formula; space group; case; method; remark; result; lab value
Hg3WO6; P-1; -; r2SCAN+rVV10; -; enthalpy of formation -1.16 eV/atom; -
HfSi2O6; C2/c; -; DFT-r2SCAN; -; mean atomic volume 13.1 Å3/atom; -
Sr3LaNb3O12; R3; -; DFT-r2SCAN; -; mean atomic volume 13.3 Å3/atom; -
(110)-oriented ZnSiBi2 surface; I-42d; -; r2SCAN+rVV10; -; surface energy σ 0.58 J m-2; -
ZnMnGa4S8; P-4; -; DFT-HSE06; -; calculated E_g 3.48 eV; -
pyrite-type CdS2; Pa-3; -; r2SCAN+rVV10; -; "rigidity modulus 28 GPa; tensile modulus 73 GPa"; -
Bi(N3)3; P-1; -; AMSET without the carriers' screening of phonons (r2SCAN's bands fitted to HSE06's, with spin-orbit coupling); -; "POP share of the total hole scattering rate at 900 K (pure crystal) 99 %; p-type power factor anisotropy at 900 K (AMSET, best-axis peak over worst-axis value at the same doping) 2.4; AMSET best-axis power factor S²σ at optimal hole doping at 900 K 1.9 μW/(cm K²); electrical conductivity σ computed with AMSET for 10¹⁹ cm⁻³ hole doping at 900 K 1 S/cm; AMSET carrier mobility at a p-type doping level of 10¹⁹ cm⁻³ and T = 900 K 1 cm²/(V s)"; -
LaVN3; P1; temperature: 900, carriers: electrons, doping: 19; AMSET, without screening, in r2SCAN with spin-orbit coupling; -; "μ_n at 900 K from AMSET 2 cm²/(V s); Seebeck coefficient calculated with AMSET at 900 K and an electron concentration of 10¹⁹ cm⁻³ -543 μV/K; n-type PF_max at 900 K calculated with AMSET 6.8 μW/(cm K²)"; -
ZrOS; P213; -; r2SCAN+rVV10; -; "κ_ph,a (300 K, r2SCAN BTE) 9.58 W/(m·K); lattice thermal conductivity along the b axis at 300 K (BTE, r2SCAN) 9.58 W/(m·K); c-axis lattice thermal conductivity at 300 K from the Boltzmann transport equation with r2SCAN 9.58 W/(m·K); mean free path above which phonons carry half of the heat at 300 K (Boltzmann transport, r²SCAN) 37.2 nm; average LTC at 300 K excluding isotope scattering, from r2SCAN Boltzmann transport calculations 9.85 W/(m·K); proportion of heat-carrying phonon scattering due to four-phonon interactions in an r2SCAN BTE calculation at 300 K 2.5 %"; -
Sc2WO6; P4_2/mnm; -; Boltzmann equation in r2SCAN; -; "coherence fraction κ_C/(κ_P + κ_C) at 300 K from r2SCAN BTE calculations 6.19 %; ratio of largest to smallest principal lattice thermal conductivity at 300 K from the phonon Boltzmann equation at the r²SCAN level 1.10; minimum over directions of the lattice thermal conductivity κ_l at 300 K from r2SCAN Boltzmann transport 9.51 W/(m·K); mean ratio of phonon line width to phonon frequency at 300 K (DFT-BTE, r2SCAN) 2.29 %; average κ_L at 300 K (BTE, r2SCAN) 10.11 W/(m·K); r²SCAN κ_l,avg at T = 300 K and grain size d = 20 nm 4.19 W/(m·K)"; -
(111)-oriented Ag2HgSiTeS3 surface; Cm; -; r2SCAN+rVV10; -; surface energy σ 0.41 J m-2; -
AgScW2O8; C2/m; -; r2SCAN with independent particles and HSE06's gap, where absorption reaches 1 per μm; 0.36 eV above the gap; absorption onset (α = 1 μm⁻¹) 4.59 eV; -
(001)-oriented Mn3Fe3Ga2 surface; Pmmm; -; DFT-r2SCAN; -; surface energy σ 1.86 J m-2; -
NiPtF6; R-3; -; harmonic phonons (r2SCAN, with PBEsol+U's Born charges); -; "r2SCAN wavenumber of the lowest Γ-point optical phonon (negative when imaginary) 159 cm⁻¹; r2SCAN maximum zone-center phonon frequency without the nonanalytic correction 587 cm⁻¹; min. cell-doubling phonon freq. (r2SCAN, imaginary as negative) 75 cm⁻¹; largest-magnitude imaginary frequency in the r2SCAN phonon spectrum (shown as negative, 0 if none) 0 cm⁻¹; maximum phonon frequency (r2SCAN) 637 cm⁻¹; mean vibrational frequency from the r²SCAN functional 313 cm⁻¹"; -
Hf3BN2; Immm; -; DFT-r2SCAN; -; enthalpy of formation -1.57 eV/atom; -
KNaGdTaO5; P4/nmm; -; DFT-r2SCAN; -; mean atomic volume 14.7 Å3/atom; -
Ca4ZnO5; I4; -; DFT-r2SCAN; -; "hydrostatic piezoelectric strain constant 4.8 pC/N; algebraically smallest principal piezoelectric strain constant under a polar-axis field -1.5 pC/N; largest shear piezoelectric strain constant 6.8 pC/N; max. thickness-shear k² 2.1 %"; -
Y2AuSe; Cmcm; -; DFT-r2SCAN; "without scattering by electrons; metallic, and in good metals electrons carry most of the heat; the lattice part leaves out scattering by electrons, so may be too high"; "κ_ph,a (300 K, r2SCAN BTE) 5.59 W/(m·K); lattice thermal conductivity along the b axis at 300 K (BTE, r2SCAN) 2.48 W/(m·K); c-axis lattice thermal conductivity at 300 K from the Boltzmann transport equation with r2SCAN 6.64 W/(m·K); average LTC at 300 K excluding isotope scattering, from r2SCAN Boltzmann transport calculations 4.98 W/(m·K); phonon thermal conductivity κ_ph in the direction where it is highest, from the Boltzmann equation with r2SCAN at 300 K 6.64 W/(m·K)"; -
Y2Se3; Fddd; -; derived from AMSET without the carriers' screening of phonons (r2SCAN's bands fitted to HSE06's, with spin-orbit coupling), and from the phonons' Boltzmann equation (r2SCAN+rVV10); -; peak p-type ZT at 900 K with the lattice thermal conductivity scaled from 300 K 0.288; -
Ti3ZnB4; P-6m2; -; DFT-r2SCAN; -; net magnetization 0.00 μ_B/atom; -
ZnBe3Te4; R3m; temperature: 300, mass of: Te, mass: 32.1; Boltzmann equation in r2SCAN, with Te's mass set to 32.1; -; "κ_l,avg (300 K, BTE, r2SCAN, mass of one element modified) 22.74 W/(m·K); largest principal value of the r2SCAN BTE lattice thermal conductivity tensor at 300 K with the mass of one element artificially altered 28.65 W/(m·K); smallest principal component of the lattice thermal conductivity tensor at 300 K from the Boltzmann transport equation with r²SCAN and a modified mass for one element 10.92 W/(m·K); κ_lat anisotropy ratio (max/min) at 300 K from the r2SCAN phonon BTE with mass substitution on a single element 2.62; isotopically pure average lattice thermal conductivity at 300 K (r2SCAN, BTE, one element's mass changed) 24.30 W/(m·K); mean relative phonon linewidth at 300 K (BTE, r2SCAN, one element's mass changed) 0.61 %"; -
(010)-oriented Ca7SnN6 surface; Ibam; -; DFT-r2SCAN; -; surface energy σ 1.14 J m-2; -
ordered Hg0.5Zn0.5S; P-4m2; -; r2SCAN+rVV10; -; "volumetric mass density 6.16 g/cm3; ΔE vs. competing phases 37 meV/atom; atomization energy per atom 2.71 eV/atom"; -
(150)-oriented Ca2CdAs2 surface; Cmc2_1; -; DFT-r2SCAN; -; surface energy σ 0.78 J m-2; -
(10-11)-oriented Fe6Si2B surface; P-62m; -; DFT-r2SCAN; -; E_vac − E_F 4.14 eV; -
Sc2HfN3; Immm; -; DFT-PBEsol; -; enthalpy of formation -2.10 eV/atom; -
Mg3Te2S; Cc; temperature: 300, grain: 20, mass of: Te, mass: 79.0; Boltzmann equation in r2SCAN+rVV10, with Te's mass set to 79; -; "κ_l,avg (300 K, BTE, r2SCAN, mass of one element modified) 8.49 W/(m·K); largest principal value of the r2SCAN BTE lattice thermal conductivity tensor at 300 K with the mass of one element artificially altered 9.14 W/(m·K); smallest principal component of the lattice thermal conductivity tensor at 300 K from the Boltzmann transport equation with r²SCAN and a modified mass for one element 7.70 W/(m·K); κ_lat anisotropy ratio (max/min) at 300 K from the r2SCAN phonon BTE with mass substitution on a single element 1.19; isotopically pure average lattice thermal conductivity at 300 K (r2SCAN, BTE, one element's mass changed) 8.70 W/(m·K); mean relative phonon linewidth at 300 K (BTE, r2SCAN, one element's mass changed) 0.96 %"; -
Ti2AlN; P6_3/mmc; -; DFT-PBEsol; -; resistivity ρ at 300 K 17.9 μΩ-cm; resistivity = 34.3 μΩ cm (300 K, residual resistivity ratio 2.8)
chalcopyrite-type ZnSnP2; -; temperature: 300; Boltzmann equation in PBEsol; -; "average lattice thermal conductivity at 300 K from the Boltzmann transport equation (PBEsol) 39.26 W/(m·K); smallest principal value of the PBEsol BTE lattice thermal conductivity tensor at 300 K 38.70 W/(m·K); κ_L,max/κ_L,min at 300 K from the PBEsol phonon BTE 1.04; phonon ⟨Γ/ω⟩ at 300 K (PBEsol, BTE) 0.40 %; ratio of off-diagonal to total phonon thermal conductivity at 300 K in a PBEsol BTE calculation 0.00 %"; thermal conductivity = 4.2 W/(m K) (polycrystal, 300 K, flash thermal diffusivity)
delafossite AgAlO2; R-3m; -; DFT-HSE06; -; "highest Γ-point phonon frequency without LO–TO splitting (HSE06) 716 cm⁻¹; HSE06-calculated scattering efficiency S of the strongest Raman band above 50 cm⁻¹ 234.4 10⁻⁹ per cm and steradian; HSE06 differential Raman cross section per unit volume summed over all non-LO lines above 50 cm⁻¹ 251.6 10⁻⁹ per cm and steradian; area of the most intense Raman band as a percentage of the total spectral area (HSE06) 93 %; position of the strongest Raman peak (HSE06) 716 cm⁻¹"; highest zone-centre phonon = 711 cm⁻¹ (3-layer polytype, powder, Raman)
KTlBr4; Pnna; -; a calculation of effective masses (r2SCAN on HSE06's structure, without spin-orbit coupling); -; "m*_DOS,e 0.59 m0; hole DOS mass 6.86 m0; ⟨m_h*⟩ 7.87 m0; minimum energy separation to the next conduction band for states near the CBM 0.15 eV; effective electron mass m_n* in the direction of lowest mass 0.53 m0; heaviest principal electron mass 0.68 m0"; -
LaRu2Si2; I4/mmm; -; DFT-PBEsol; -; enthalpy of formation -0.89 eV/atom; -